DFT results

1. antifluorite magnesium germanide, temperature: 600, bands: hse06, carriers: electrons, doping: 19: phonons at Γ and the response to a field (r²SCAN) static dielectric constant ε<sub>s</sub> (AMSET input) 19.6, effective PO phonon energy ħω_PO 33 meV
2. ordered Hf<sub>0.5</sub>Ti<sub>0.5</sub>N (R-3m, No. 166): r2SCAN logarithmic average phonon frequency ω<sub>log</sub> in r2SCAN 26.7 meV, intrinsic London penetration depth 37 nm, coherence length ξ of the defect-free superconductor calculated with the r2SCAN functional 51 nm, relative width of the superconducting gap distribution on the Fermi surface (r2SCAN functional) 49 %, electron–phonon coupling constant times mean square phonon energy in r2SCAN 1079 meV²
3. boron nitride (F-43m, No. 216), temperature: 300: Boltzmann equation in the hybrid HSE06 average lattice thermal conductivity at 300 K (HSE06) 971.0 W m⁻¹ K⁻¹, smallest eigenvalue of κ<sub>lat</sub> (HSE06, phonon BTE, T = 300 K) 971.39 W m⁻¹ K⁻¹, max/min LTC anisotropy at 300 K (DFT-HSE06 + BTE) 1.00, average fractional linewidth Γ/ω at T = 300 K from the HSE06 phonon BTE 0.04 %, κ<sub>C</sub>/(κ<sub>P</sub> + κ<sub>C</sub>) at 300 K (phonon BTE, HSE06) 0.17 %; vs expt.: thermal conductivity = 760 W/(m K) (cubic, 300 K)
4. Pb<sub>4</sub>CaSe<sub>5</sub> (I4/m, No. 87): r²SCAN+rVV10 bulk elastic modulus 54 GPa
5. KCa3N12 (P6/mmm): PBEsol bulk elastic modulus 60 GPa
6. SnZrSi<sub>2</sub>Se<sub>6</sub> (C2, No. 5): HSE06 calculated band gap 1.48 eV
7. body-centered cubic ruthenium, nonmagnetic calculation: r²SCAN+rVV10 cell volume per atom 13.8 Å3/atom; vs expt.: Ru (P63/mmc): volume = 13.57 Å³/atom (diffraction)
8. WSc<sub>2</sub>C<sub>2</sub>N(10-11) surface (P6<sub>3</sub>/mmc, No. 194): r2SCAN surface energy per unit area 2.16 J/m2
9. Pd<sub>4</sub>Ni<sub>3</sub> (C2/m, No. 12): PBEsol mean current spin polarization ⟨P⟩ (e-ph scattering only) 76 %, max. current spin polarization P<sub>max</sub> over all directions (e–ph scattering only) 78 %, magnitude of the mean phonon-limited current spin polarization 76 %, phonon-limited resistivity along the most conductive direction at 300 K 2.99 μΩ cm
10. trifluorosulfonium tetrafluoroborate (P6<sub>3</sub>mc, No. 186), element: S, hole: whole: r²SCAN, with a whole hole position of the first maximum in the first derivative of the full-core-hole S K-edge XAS spectrum 2477.9 eV, S K-edge first-peak energy with a full core hole 2478.4 eV, full-core-hole (FCH) S 1s photoabsorption cross section at the lowest-energy peak 1.404 Mb, energy of the strongest S K-edge peak (full core hole) 2478.4 eV
11. indium monosulfide(311) surface (Fm-3m, No. 225): r2SCAN (remark: perhaps lowered by a distortion) surface energy per unit area 0.07 J/m2
12. Ga<sub>9</sub>Cu<sub>4</sub>Mn<sub>2</sub> (P-3m1, No. 164): r2SCAN bulk elastic modulus 93 GPa
13. cesium platinide (P6<sub>3</sub>/mmc, No. 194): r²SCAN+rVV10 calculated band gap 2.07 eV
14. Ni<sub>5</sub>Ti<sub>4</sub>Li<sub>4</sub>Ge<sub>5</sub> (I-4, No. 82), temperature: 600, bands: hse06: Boltzmann transport with scattering in proportion to the density of states (r²SCAN's bands fitted to HSE06's, with spin-orbit coupling) undoped Seebeck coefficient at 600 K (scattering rate proportional to the DOS) 130 μV K⁻¹
15. Mn<sub>4</sub>AsTe<sub>2</sub> (I4/mmm, No. 139): r2SCAN G-modulus 13 GPa, Young's modulus of elasticity 31 GPa
16. WMoO6 (Pc): r²SCAN+U formation enthalpy -2.05 eV per atom
17. Te3Se (C2/m), (111) surface: r²SCAN+rVV10 surface energy per unit area 0.24 J/m2
18. InGa2P3 (P3m1): r²SCAN+rVV10 cell volume per atom 21.8 Å3/atom
19. Li₂CuVSe₂S₂ (No. 35): HSE06 calculated band gap 2.18 eV
20. Zr<sub>3</sub>Si<sub>4</sub>Se (Pmmn, No. 59): r2SCAN cell volume per atom 17.7 Å3/atom
21. AlCr<sub>2</sub>Si<sub>3</sub> (P4mm, No. 99): r2SCAN (remark: the magnetic order is undecided) magnetic moment 0.17 μB per atom
22. Ba3Bi4 (P213): r²SCAN+rVV10 bulk elastic modulus 25 GPa
23. Zn<sub>4</sub>BaSe<sub>5</sub> (P-4m2, No. 115): r²SCAN+rVV10 D<sub>calc</sub> 5.49 g cm⁻³, signed distance to the hull of all other phases (positive above) 42 meV atom⁻¹, cohesive energy 3.35 eV per atom
24. SrCaIn4Sb2As2 (P-3m1): HSE06+D3 cell volume per atom 28.7 Å3/atom